Calculated properties

RhVCa₃O₆ [R3̄c] | PBE+U | formation energy from the elements: -2.64 eV per atom
Y6InAlN8 [C2/m] | B3LYP+D3(BJ) | calculated energy gap: 2.17 eV
alpha-trisilicon tetranitride [P31c] | HSE06@PBE | calculated energy gap: 6.10 eV [expt.: optical gap = 5.6 eV (powder, diffuse reflectance edge)]
CsBSe₃ [P2₁/c], -1% [010] uniaxial strain | DFT-PBEsol | strain-induced change in total energy: 0.172 meV per atom | uniaxial stress (+ tensile, − compressive): -0.195 GPa
NbRuBa₂O₆ [P4/mmm], (110)-plane biaxial strain: +1.6% | DFT-PBE | net spin moment: 0.13 μB per atom
aluminium thiophosphate [I222] | GW (G0W0@PBE) | calculated E_g^dir: 4.506 eV
ZnK₄AsP [R3m] | PBE0@PBE | calculated E_g^dir: 2.192 eV
AlInO3 [R3c] | DFT (LDA) | average electron effective mass: 0.30 m_e
ScTeCl, sheet | rSCAN | valence band maximum below the vacuum level: 7.28 eV
ordered Cd₀.₅Zn₀.₅Te [P3m1], (0001)-plane biaxial strain: -1.5% | PET-OMAD-S (machine-learned potential) | strain-induced change in total energy: 3.881 meV per atom | average in-plane stress (tensile positive): -1.336 GPa
β-quartz germanium(IV) oxide | DFT-PBEsol | formation energy from the elements: -1.53 eV per atom [expt.: GeO2 (phase not stated): formation enthalpy = -131.7 kcal/mol (298 K)]
tetragonal perovskite monostrontium ruthenate [I4/mcm], (001)-plane biaxial strain: +2.4% | DFT-PBEsol | DOS near E_F (about ±0.2 eV): 0.639 states/eV per atom | spin polarization P close to the Fermi level: -21.15 % | largest on-site spin moment: 1.137 μ_B [expt.: unstrained SrRuO3 (Pnma): ordered moment = 1.4 μB (for Ru, neutron powder diffraction)]
MoFe₂Sr₅O₁₀ [I4/mmm] | PBE+U | largest on-site spin moment: 4.250 μ_B
Cd₇S₆Se [R3m], (0001)-plane biaxial strain: -1% | DFT-PBE | harmonic mean of the directional hole effective masses: 0.369 m_e | strain-induced change in total energy: 1.835 meV per atom | average in-plane stress (tensile positive): -0.931 GPa
Ta3NbRu4 [Pmmm], at 1.5 GPa | DFT-PBEsol | calculated energy gap: 0.00 eV
Cd₄CaBaSb₄ [P2/m] | PET-OMat-S (machine-learned potential) | formation energy from the elements: -0.48 eV per atom
ZrTa₂HfSi₄ [Pmm2], (001)-plane biaxial strain: -2% | rev-vdW-DF2 | DOS near E_F (about ±0.2 eV): 0.657 states/eV per atom
AgCuAl [P3m1], at 9 GPa | MS2 | DOS near E_F (about ±0.2 eV): 0.290 states/eV per atom | average Fermi velocity: 9.258 10⁵ m/s
Cd3SeTe2 [I-4m2], -3.6% uniaxial strain along [100] | PET-OMAD-S (machine-learned potential) | average volume per atom: 31.7 Å^3/atom
Al₂Mo [I4/mmm] | WC | DOS near E_F (about ±0.2 eV): 0.923 states/eV per atom | average Fermi velocity: 3.031 10⁵ m/s
strontium hafnium oxide [R3m], cell parameters taken from SrTiO₃ | WC | average electron effective mass: 0.41 m_e
V₂Ti₃CN₄ [R3̄m] | GFN1-xTB (tight binding) | bulk modulus K: 232 GPa
FeMnSc₂Si₂ [P4̄m2] | revTPSS | DOS near E_F (about ±0.2 eV): 0.801 states/eV per atom | spin polarization P close to the Fermi level: -32.65 % | largest on-site spin moment: 2.127 μ_B
Zn₄HgS₃Se₂ [Cm] | Stillinger-Weber (force field) (remark: without LO-TO splitting) | highest Γ-point phonon frequency: 456 cm^-1